First-principles data

Formula, Space group, System, Method, Volume per atom [Å³/atom], experimental value
In7Sb, "P-6m2, hexagonal", -, TPSS, 27, -
AgO, P21/c, -, PBE, 14, volume 13.25 Å³/atom (diffraction)
Cd2Zr2P3Cl3, "C2/m, monoclinic", +2% uniaxial strain along [001], PBE+D3(BJ), 23, -
Pb5HgS3Te3, "P3m1, trigonal", -, MS2, 37, -
monoclinic zirconia, -, +1.5% biaxial strain in the (001) plane, rigid-ion Morse (force field), 12, unstrained ZrO2 (P21/c): volume 11.74 Å³/atom (diffraction)
IrSi2, "Fm-3m, cubic", +1.2% uniaxial strain along [001], PET-OMAD-S (machine-learned potential), 15, -
ordered Ge0.5Si0.5O2, "Cmmm, orthorhombic", -, SCAN, 9, -
NiCu7, Cmmm, -, GFN1-xTB (tight binding), 14, -
MnCoPd3Ni3, "P-4m2, tetragonal", +2% uniaxial strain along [001], SevenNet-l3i5 (machine-learned potential), 13, -
rock-salt HfN, Fm-3m, -, optB88-vdW, 12, volume 11.53 Å³/atom (diffraction)
TaNbP2, Cm, -, WC, 16, -
Zn3P2, Ia-3, at 5 GPa, r2SCAN, 17, Zn3P2 (P42/nmc) at ambient pressure: volume 18.59 Å³/atom (diffraction)